{"formula": "YCo3", "sg": "R-3m", "case": "+0.8% strain applied along the [0001] axis", "xc": "DFT (PBEsol)", "magnetic moment per atom [μB/atom]": 0.85, "measured": "YCo3 (R-3m): net moment 0.45 μB/atom (by vibrating-sample magnetometry, on a powder)"}
{"formula": "BaFeNiP2O8", "sg": "R3", "xc": "OFR2", "magnetic moment per atom [μB/atom]": 0.46}
{"formula": "VSn4Te10", "sg": "P-3m1", "xc": "DFT-LDA", "magnetic moment per atom [μB/atom]": 0.12}
{"formula": "MgMn2Hg2Te5", "sg": "Cm", "xc": "r2SCAN meta-GGA", "magnetic moment per atom [μB/atom]": 1.00}
{"formula": "V4CdO10", "sg": "Amm2", "xc": "AM05", "magnetic moment per atom [μB/atom]": 0.13}
{"formula": "MnCoGe", "sg": "P6_3/mmc", "case": "-1.5% strain applied along the [11-20] axis", "xc": "DFT (PBEsol)", "magnetic moment per atom [μB/atom]": 0.94, "measured": "unstrained MnCoGe (P63/mmc): net moment 0.927 μB/atom"}
{"formula": "PuCoC2", "sg": "Amm2", "xc": "r2SCAN meta-GGA", "magnetic moment per atom [μB/atom]": 1.23}
{"formula": "Fe5SbAs3", "sg": "Imm2", "xc": "HSE06 hybrid DFT", "magnetic moment per atom [μB/atom]": 1.36}
{"formula": "Cs2MnF5", "sg": "P4/mmm", "case": "+1.5% biaxial strain in the (001) plane", "xc": "B1WC", "remark": "not the ground state", "magnetic moment per atom [μB/atom]": 0.50}
{"formula": "Mn2Cu3Ge", "sg": "P6_3/mmc", "xc": "r2SCAN meta-GGA", "remark": "not the ground state", "magnetic moment per atom [μB/atom]": 1.40}
{"formula": "URh2Ge2", "sg": "I4/mmm", "case": "+0.8% uniaxial strain along [100]", "xc": "OFR2", "magnetic moment per atom [μB/atom]": 0.00}
{"formula": "MoPt2Se6", "sg": "C2/m", "xc": "HSE06 hybrid DFT", "magnetic moment per atom [μB/atom]": 0.24}